[DFT (PBE)] ordered AlP0.5As0.5 (P-4m2, no. 115): calculated maximum gap around the Fermi energy = 1.268 eV, calculated electronic gap between occupied and empty levels = 1.268 eV
[B3LYP] YScInN3 (P3m1, no. 156): calculated maximum gap around the Fermi energy = 2.675 eV, calculated electronic gap between occupied and empty levels = 2.675 eV
[HSEsol] CrSiTe3, freestanding sheet: calculated maximum gap around the Fermi energy = 1.089 eV, calculated electronic gap between occupied and empty levels = 1.089 eV, highest spin moment of any atom = 3.452 μ_B
[HSEsol] ordered Ge0.5Si2.5N4 (Pm, no. 6), Al_Si center (site 4 of 5), 10% Al doping: calculated maximum gap around the Fermi energy = 4.936 eV, calculated electronic gap between occupied and empty levels = 0.000 eV, highest spin moment of any atom = 0.244 μ_B
[optB86b-vdW] InGaO3 (R32, no. 155), Ga_In[0] center, 40-atom supercell: calculated maximum gap around the Fermi energy = 1.647 eV, calculated electronic gap between occupied and empty levels = 1.647 eV; vs observed: undoped InGaO3 (β-Ga2O3 type, C2/m): band gap = 3.3 eV (approximate)
[DFT (r2SCAN)] AlBAs2 (I2_12_12_1, no. 24), V_As[0] center (site 3 of 3), 32-atom supercell: calculated maximum gap around the Fermi energy = 0.509 eV, calculated electronic gap between occupied and empty levels = 0.000 eV
[DFT (PBE)] ordered CdSe0.25Te0.75 (R3m, no. 160): calculated maximum gap around the Fermi energy = 0.403 eV, calculated electronic gap between occupied and empty levels = 0.403 eV
[PBE0] MgScAlO4 (R3m, no. 160), biaxially strained by +0.5% in the ordered crystal's own (0001) plane: calculated maximum gap around the Fermi energy = 6.585 eV, calculated electronic gap between occupied and empty levels = 6.585 eV
[mBJ] cubic KTaO3, Ti_Ta center, 1 out of 8: calculated maximum gap around the Fermi energy = 3.062 eV, calculated electronic gap between occupied and empty levels = 0.000 eV; vs observed: undoped KTaO3 (perovskite, Pm-3m): band gap = 3.5 eV (approximate)
[PBE+D3] SnSSe (P-3m1, no. 164), Se_S[0] center, 24-atom supercell: calculated maximum gap around the Fermi energy = 0.745 eV, calculated electronic gap between occupied and empty levels = 0.745 eV; vs observed: SnSSe (alloy, P-3m1): band gap = 1.59 eV (nanostructure, diffuse reflectance)
[HSE06@PBE] ordered InSe0.75S0.25, Cd_In center (site 4 of 4) in a sheet, 6.25% Cd doping: calculated maximum gap around the Fermi energy = 1.498 eV, calculated electronic gap between occupied and empty levels = 0.676 eV, net spin magnetic moment per cell = 1 μ_B, highest spin moment of any atom = 0.088 μ_B
[PW91] InAlP2 (P-4m2), Ga substituting for Al, 1 in 8: calculated maximum gap around the Fermi energy = 1.617 eV, calculated electronic gap between occupied and empty levels = 1.617 eV; vs observed: Al0.5In0.5P (alloy, F-43m): smallest direct gap = 2.61 eV (film, 6e+17 carriers per cm³, p-type cladding layer in laser structure, photoreflectance)
[r2SCAN0] ordered Si0.125Ge0.875 (P-43m, no. 215): calculated maximum gap around the Fermi energy = 1.632 eV, calculated electronic gap between occupied and empty levels = 1.632 eV
[PBE0] 2H-MoSe2: calculated maximum gap around the Fermi energy = 1.945 eV, calculated electronic gap between occupied and empty levels = 1.945 eV; vs observed: band gap = 1.1 eV (2H, bulk, indirect)
[PBE+D3(BJ)] ordered W0.75Mo0.25S2 (P-6m2, no. 187), Ta_W center (site 1 of 2), 11.1% Ta doping: calculated maximum gap around the Fermi energy = 0.414 eV, calculated electronic gap between occupied and empty levels = 0.000 eV; vs observed: W0.75Mo0.25S2 (alloy, P63/mmc): optical gap = 1.9 eV (1 layer, reflectance contrast at room temperature)
[B3LYP] ordered InSb0.25As0.75 (P-43m, no. 215): calculated maximum gap around the Fermi energy = 0.769 eV, calculated electronic gap between occupied and empty levels = 0.769 eV
[DFT (PBE)] Hg3AsSe3SI (P63mc), neutral I vacancy, 36-atom cell: calculated maximum gap around the Fermi energy = 1.012 eV, calculated electronic gap between occupied and empty levels = 0.000 eV
[PBE+D2] ordered In0.5Al0.5N (R-3m, no. 166), C_N center, 1 out of 14: calculated maximum gap around the Fermi energy = 1.485 eV, calculated electronic gap between occupied and empty levels = 0.000 eV; vs observed: In0.5Al0.5N (alloy, wurtzite, P63mc): optical gap = 2.56 eV (film, sputtered on sapphire, degenerate n-type 10^20-10^21 cm-3, Burstein-Moss shifted)
[DFT (PBE)] GaAl2N3 (Immm), neutral H interstitial, 30-atom cell: calculated maximum gap around the Fermi energy = 2.436 eV, calculated electronic gap between occupied and empty levels = 0.000 eV; vs observed: GaAl2N3 (alloy, P63mc): band gap = 4.87 eV (film, optical transmittance and reflectance)
[PBE0@PBE] Mg2ZnO3 (P2_1/m, no. 11), V_O[0] center (next to 3 Mg and 3 Zn), 24-atom supercell: calculated maximum gap around the Fermi energy = 4.006 eV, calculated electronic gap between occupied and empty levels = 4.006 eV
[SCAN] zinc-blende Si0.5Ge0.5: calculated maximum gap around the Fermi energy = 0.785 eV, calculated electronic gap between occupied and empty levels = 0.785 eV; vs observed: Si0.5Ge0.5 (alloy, amorphous): optical gap = 1.45 eV (film, hydrogenated a-Si,Ge:H, about 50 at.% Ge, glow discharge, Tauc plot)
[HSE06@PBE] ordered In0.25Ga0.75N (Pm, no. 6): calculated maximum gap around the Fermi energy = 1.932 eV, calculated electronic gap between occupied and empty levels = 1.932 eV; vs observed: In0.25Ga0.75N (alloy, P63mc): band gap = 2.55 eV (film, 105 nm, 295 K, optical transmission)
[hybrid DFT (HSE06)] Mg6CdO7 (R-3m): calculated maximum gap around the Fermi energy = 4.133 eV, calculated electronic gap between occupied and empty levels = 4.133 eV
[DFT (PBE)] HfSSe (P3m1), neutral S interstitial, 27-atom cell: calculated maximum gap around the Fermi energy = 0.762 eV, calculated electronic gap between occupied and empty levels = 0.762 eV